First-principles data

B5CN4 [No. 12]
functional: r2SCAN meta-GGA
theoretical band gap: 0.00 eV

NiSO4 [Cmcm]
functional: HSE06 hybrid DFT
theoretical band gap: 5.06 eV

ThPt3Be [No. 99]
functional: DFT (PBEsol)
theoretical band gap: 0.00 eV

Ga3N2O2F11 [No. 12]
functional: HSE06 hybrid DFT
theoretical band gap: 5.29 eV

Ga2As2H2ICl [No. 156]
functional: HSE06+D3
theoretical band gap: 1.43 eV

3R-copper scandium oxide
functional: HSE06 hybrid DFT
theoretical band gap: 3.63 eV
experiment: optical gap 3.88 eV (3-layer polytype, powder, UV-vis absorption spectra)

CaGeN2 [No. 33]
functional: HSE06 hybrid DFT
theoretical band gap: 4.21 eV

Ga6O3N4 [No. 44]
functional: HSE06 hybrid DFT
theoretical band gap: 3.13 eV

ordered Mg0.75Cd0.25Sb2 [No. 21]
functional: r2SCAN+rVV10
theoretical band gap: 1.07 eV

ScThS3 [No. 63]
functional: r2SCAN+rVV10
theoretical band gap: 0.00 eV

PbMg2O4 [No. 74]
functional: G0W0 with spin-orbit coupling
theoretical band gap: 3.15 eV

NaPbLaSn(P2S6)2 [P1]
functional: HSE06 hybrid DFT
theoretical band gap: 3.05 eV

PtGa2Te4 [No. 87]
functional: HSE06+D3
theoretical band gap: 1.16 eV

germanium telluride (GeTe) [No. 62]
functional: HSE06 hybrid DFT
theoretical band gap: 0.64 eV
experiment: GeTe (amorphous): optical gap 0.52 eV (298 K, photon energy where absorption coefficient is 100 cm-1)

PtSiS [No. 198]
functional: r2SCAN+D4
theoretical band gap: 1.60 eV

GaVO4 [Cmcm]
functional: HSE06 hybrid DFT
theoretical band gap: 4.76 eV

PaNbO5 [No. 62]
functional: HSE06 hybrid DFT
theoretical band gap: 3.94 eV

RbLu7Ga6Si2O24 [No. 5]
functional: r2SCANh
theoretical band gap: 4.64 eV

Bi2ZrO4S [P4/mmm]
functional: HSE06 hybrid DFT
theoretical band gap: 1.55 eV

t-aluminum fluoride
functional: HSE06 hybrid DFT
theoretical band gap: 10.03 eV
experiment: AlF3 (R-3c): band gap 11.0 eV (approximate value)

GdLu3O6 [No. 73]
functional: HSE06 hybrid DFT
theoretical band gap: 5.15 eV

Li6BP(PO4)2 [Imm2], start: r²SCAN
functional: GW (G0W0@r2SCAN)
theoretical band gap: 1.65 eV

Pd2Se3 [Pmmn]
functional: HSE06 hybrid DFT
theoretical band gap: 0.89 eV

Be5SeS4 [I-4m2]
functional: r2SCAN meta-GGA
theoretical band gap: 3.33 eV